PrNi$_2$As$_2$ in P4/nmm, #129 by r²SCAN (remark: 4f moments left out) → net spin moment 0.00 Bohr magnetons per atom
Ti$_4$GaC$_2$ in P6$_3$/mmc, #194 by r²SCAN → formation energy -0.80 eV per atom
Cu$_6$Mn$_9$O$_{20}$ in P-1, #2 by r2SCAN+U → density 5.45 g cm⁻³, energy relative to competing phases 20 meV per atom
Sc$_5$Si$_4$ in P4$_1$2$_1$2, #92 by r2SCAN, harmonic → highest frequency in the r²SCAN phonon dispersion 379 cm-1, min. cell-doubling phonon freq. (r2SCAN, imaginary as negative) 53 cm-1, ratio of the frequencies just above and just below the lowest phonon gap in r2SCAN (1 for a gapless spectrum) 1.04, r2SCAN harmonic volumetric specific heat at 298 K 1.962 MJ/(m³·K)
Ag$_2$SnSeS$_2$ in Cmc2$_1$, #36 by HSE06+D3 → calculated electronic band gap 1.15 eV
Sb2Se2S in Pnma by r2SCAN+rVV10 → net spin moment 0.00 Bohr magnetons per atom
DyCu4Zn2 intermetallic in I4/mmm by isotropic Eliashberg theory in r2SCAN → r2SCAN superconducting transition temperature from isotropic Eliashberg theory 0.3 K
ilmenite-type TlSbO$_3$ by r2SCAN+rVV10 → volume per atom 17.2 Å³/atom; vs observed: TlSbO3 (P6322): volume = 17.40 Å³/atom (diffraction)
(103) PbY$_2$Te$_4$ surface in Pnma, #62 by r²SCAN (remark: may be polar) → surface formation energy 0.35 J m-2
Ga2TeSe2 in I41md by r2SCAN with independent particles and HSE06's gap, at 589 nm → double refraction at 589 nm (if that is longer than the direct-gap wavelength) 0.018, sub-direct-gap refractive index n(589 nm) 2.78
Mn2FeSi in F-43m by r²SCAN → G-modulus 100 GPa, Young modulus 241 GPa
Ga2GeS in I-42d, bands: hse06, direction: fastest, kelvin: 300, field: 100, length: 50, deformation: 1.5 by ensemble Monte Carlo (on r2SCAN's valleys corrected by HSE06, with an input set by hand) (remark: with an input chosen by hand) → peak electron drift velocity 1.79 10⁷ cm/s, field E at which electron v$_d$ reaches 90% of v$_{max}$ 7.7 kV/cm, field E$_{peak}$ of maximum electron drift velocity 11 kV/cm, relative decrease in electron velocity between the peak-velocity field and twice that field 29 %, electron drift velocity under an applied field of 100 kV/cm 0.88 10⁷ cm/s, ensemble-averaged electron energy at a field strength of 100 kV/cm 0.563 eV